First-principles data

Task: estimate the PBE+D3 result for the (0001) surface of beta-Si3N4 (slab thickness = 7.3 Å).
Answer: calculated band gap 1.87 eV
When bulk Si3N4 (amorphous) is measured, the band gap is 5.0 eV (stoichiometric).

Q: What does GGA-PBEsol give for a (110) film of Nb (about 12 Å thick, with Mn for the outermost Nb)?
A: The calculated band gap is 0.00 eV.

Q: What does AM05 give for orthorhombic tridymite (SiO2) (space group C222_1)?
A: The calculated band gap is 5.68 eV.
Experimentally, SiO2 (amorphous, fused silica) has a band gap of 8.9 eV.

Task: estimate the PBE0@PBE result for 3C-SiC (space group F-43m).
Answer: calculated band gap 2.87 eV
In the lab, SiC (F-43m) shows a band gap of 2.3 eV (β (cubic, 3C)).

Q: What does HSE06@PBE give for SnPbGe2Se2S2 (space group Pm)?
A: The calculated band gap is 1.32 eV.

Task: estimate the optB88-vdW result for the (010) surface of InGaAlP3 (space group Imm2) (4.0 Å film).
Answer: calculated band gap 1.72 eV

Q: What does GGA-PBE give for the (100) surface of MnFeNi2 (space group I-4m2) (slab thickness = 3.6 Å)?
A: The calculated band gap is 0.00 eV.

Q: What does r²SCAN give for the (001) surface of CdSb-type ZnAs (slab thickness = 11.5 Å)?
A: The calculated band gap is 0.86 eV.
Measurements on bulk ZnAs (Pbca) find a band gap of 0.9 eV (diffuse reflectance).

Q: What does r²SCAN give for the (100) surface of Nb2V2CN3 (space group Imm2) (4.3 Å film) (remark: doubtful: the cell isn't fully relaxed)?
A: The calculated band gap is 0.00 eV.

Task: estimate the SCAN result for a thin (001)-oriented layer of SrSnP (~9 Å thick, indexed on the ordered crystal's axes, outermost Sn replaced by In).
Answer: calculated band gap 0.31 eV

Q: What does r2SCAN+rVV10 give for a two-dimensional (2D) nanosheet of MgSn2O3 (space group C2/m) (1 ML)?
A: The calculated band gap is 2.64 eV.

Q: What does GGA-PBE give for the (111) surface of fcc Ru (slab thickness = 17.6 Å)?
A: The calculated band gap is 0.00 eV.
Experiment gives bulk Ru (P63/mmc) a band gap of 0 eV (a metal, no gap).

Q: What does GGA-PBEsol give for the (010) surface of NbWO4 (space group Cmmm) (slab thickness = 3.5 Å)?
A: The calculated band gap is 0.00 eV.

Q: What does r²SCAN give for the (11-20) surface of KCrS2 (space group R-3m) (5.4 Å film) (remark: doubtful: the run may have ended in a false, metastable or unconverged electronic or spin state)?
A: The calculated band gap is 0.34 eV.

Task: estimate the PBE+D3(BJ) result for the (100) surface of Mg3SSeTe (space group Imm2) (slab thickness = 10.7 Å).
Answer: calculated band gap 2.26 eV

Q: What does GGA-PBEsol give for the (0001) surface of ilmenite-type MgSnO3 (space group R-3) (4.7 Å film)?
A: The calculated band gap is 3.15 eV.
As measured, MgSnO3 (phase not stated) has an optical gap of 3.38 eV (film, direct allowed, spray-deposited from 1:1 Mg:Sn solution, annealed at 500 C, Tauc plot).